First-principles data

RPA@r2SCAN gives rhombohedral CuAlO2 in R-3m an enthalpy of formation of -2.12 eV atom⁻¹.
PET-OMat-S+D3(BJ) (machine-learned potential) predicts that trigonal Mg2In2S2Se3 in P-3m1 has an enthalpy of formation of -0.94 eV atom⁻¹.
DFT (PBEsol) predicts that orthorhombic MgNiTh2N4 in Pmm2 ([001]–[100] shear strain: +3%) (remark: without LO-TO splitting) has a maximum zone-center phonon frequency (no LO-TO splitting) of 611 cm^-1.
DFT (PBEsol) gives monoclinic MgCd3S4 in C2/m (keeping the MgCd3Se4 lattice) a minimum optical phonon frequency ω_min at the Γ point (imaginary modes negative) of -30.37 cm^-1.
AM05 gives tetragonal TiNbRu2 in P4/mmm a mean density of states in a window of roughly ±0.2 eV centred on EF of 0.998 states/eV per atom and a mean Fermi velocity ⟨vF⟩ of 3.284 10⁵ m/s.
optPBE-vdW predicts that monoclinic PO2 in C2 has a calculated band gap of 2.59 eV.
HISS gives rhombohedral VMo4 in R-3m (remark: without LO-TO splitting) a maximum zone-center phonon frequency (no LO-TO splitting) of 301 cm^-1.
DFT (PBEsol) gives monoclinic LiSn2I5 in C2 ([100] axis strained uniaxially by -1%) a V/N of 37.7 Å3/atom.
DFT (PBEsol) gives cubic ZrRhBi in F-43m a c44 of 55.55 GPa, a Poisson's ratio νH in the Hill approximation of 0.318, a longitudinal wave velocity of the polycrystalline aggregate of 4.522 km/s, a transverse wave speed cT in a polycrystalline solid of 2.338 km/s and an elastic Debye temperature θD of 280.5 K.
DFT (PBEsol) gives orthorhombic Cu6SnMoSe4S4 in Imm2 an enthalpy of formation of -0.37 eV atom⁻¹.
r2SCAN+D3(BJ) gives orthorhombic H5NBr2 in Imm2 a minimum optical phonon frequency ω_min at the Γ point (imaginary modes negative) of 62.70 cm^-1.
DFT (PBEsol) gives In3GaTeSe3 in Pm (remark: doubtful: it relaxed to a cell whose proportions differ from the given one's by over 8%) a direction-averaged hole mass mh (harmonic mean) of 0.350 m₀, a shear modulus (VRH average) of 20.30 GPa, an isotropic Young's modulus in the Voigt–Reuss–Hill (VRH) scheme of 50.78 GPa, a maximum zone-centre vibrational frequency of the computational cell of 236.9 cm^-1, a Poisson's ratio νH in the Hill approximation of 0.251 and a longitudinal wave velocity of the polycrystalline aggregate of 3.129 km/s.
LDA+SOC gives trigonal TaNbW2C2 in P3m1 a mean density of states in a window of roughly ±0.2 eV centred on EF of 0.351 states/eV per atom.
hybrid DFT (HSE06) predicts that monoclinic AlNbO4 in C2/m (biaxial ε∥ = +1%, (001) plane) has a calculated lowest direct bandgap of 5.371 eV.
hybrid DFT (HSE06) predicts that cubic ScCo2Sn in Fm-3m (at 20 gigapascals) has a minimum optical phonon frequency ω_min at the Γ point (imaginary modes negative) of 199.4 cm^-1.
MS-B86bl gives cubic Hf2GaAl in Fm-3m a mean density of states in a window of roughly ±0.2 eV centred on EF of 1.022 states/eV per atom and a mean Fermi velocity ⟨vF⟩ of 4.516 10⁵ m/s.
DFT (r2SCAN) predicts that tetragonal Mg3ZnO4 in P4/mmm (uniaxially strained by -4.5% along [100], zero transverse strain) has a strain energy Es of 23.07 meV atom⁻¹ and a stress along the uniaxial loading direction (positive for tension) of -18.14 GPa.
r2SCAN+rVV10 predicts that ZnBr2 in P-3m1 has a V/N of 24.9 Å3/atom. When ZnBr2 (I41/acd) is measured, the volume is 29.42 Å³/atom (diffraction).
DFT (r2SCAN) gives LaYIr2B2N2 in P4mm a 300 K lattice-scattering resistivity in the basal plane of 34.33 micro-ohm cm, a c-axis ρe-ph at room temperature of 38.71 micro-ohm cm, a λ of 0.414 and a mean free path of electrons at room temperature of 10.89 nm.
rSCAN gives Sc2InAlN4 in C2/m (remark: doubtful: it includes the strain energy of another functional's geometry) an enthalpy of formation of -1.37 eV atom⁻¹.
DFT (PBEsol) gives tetragonal VPd7 in I4/mmm ([110] axis strained uniaxially by +2%) (remark: without LO-TO splitting) a maximum zone-center phonon frequency (no LO-TO splitting) of 231 cm^-1.
DFT (PBEsol) gives monoclinic K6Cu2IBr3 in C2 a minimum optical phonon frequency ω_min at the Γ point (imaginary modes negative) of 41.78 cm^-1, a mean electronic dielectric constant ε∞ of 3.394 and a zero-frequency electronic refractive index (directional average) of 1.842.
DFT (PBEsol) gives trigonal Ca2MgO3 in P-3m1 a bulk modulus B0 of 125 GPa.
hybrid DFT (HSE06) predicts that zircon LuVO4 ([001] axis strained uniaxially by +2.4%) has a calculated lowest direct bandgap of 4.402 eV. Measurements on unstrained LuVO4 (I41/amd) find a band gap of 3.79 eV (normal-incidence reflectance maximum).